[DFT (LDA)] orthorhombic Nb2 O5 (Pbam) (remark: doubtful: it includes the strain energy of another functional's geometry): formation enthalpy = -2.94 eV per atom [measured: Nb2 O5 (phase not stated): formation enthalpy -1940 kJ/mol (298 K)]
[DFT-PBE] orthorhombic Fe1 Ge1 Mn2 (Ama2), uniaxially strained by -3% along [001]: DOS near EF (about ±0.2 eV) = 0.760 states/eV per atom, spin polarization near EF = 10.27 %, maximum local spin moment = 1.721 μB, strain-induced change in total energy = 9.315 meV atom⁻¹, uniaxial stress σ (positive in tension) = -8.756 GPa
[DFT-PBE] Re3B (Cmcm), +2% uniaxial strain along [100]: atomic volume = 12.6 Å3/atom [measured: unstrained Re3B (Cmcm): volume 12.21 Å³/atom (diffraction)]
[LAK] orthorhombic Mo1 Ru11 (Pmm2): DOS near EF (about ±0.4 eV) = 0.812 states/eV per atom